* TaMoCo6 (I4mm): SevenNet-0 (machine-learned potential) bulk modulus B 244 GPa
* AgLaSrZn (Cm, #8): DFT-HSE06 (remark: doubtful: it includes the strain energy of another functional's geometry) energy per atom referenced to the Amm2 atomic arrangement 1.414 meV/atom
* 4H-S₂Sn, P = 4 GPa: MACE-MPA-0+D3(BJ) (machine-learned potential) atomic volume 20.6 Å^3/atom
* Cl₆Cs₂NaSc double perovskite (Fm3̄m, #225), -2% (001) biaxial strain: mBEEF computed smallest valence-to-conduction band gap at the same k-point 4.500 eV
* Al₃Bi₇In₂Tl₂ (R3m, #160): SevenNet-0 (machine-learned potential) atomic volume 38.0 Å^3/atom
* Fe₂MnSi (P4₂/mmc, #131): PBEsol+DMFT largest lasting magnetic moment of any d shell in the paramagnetic regime 2.769 μB, largest unscreened (instantaneous) d-shell local moment 3.120 μB
* MnSn₆ (Cmcm, #63): DFT-r2SCAN atomic volume 25.5 Å^3/atom
* NNbO₂Sr (Ima2, #46): PBEsol+DMFT computed electronic band gap 2.25 eV; vs experiment: NNbO2Sr (alloy, I4/mcm): band gap 1.9 eV (optical absorption edge)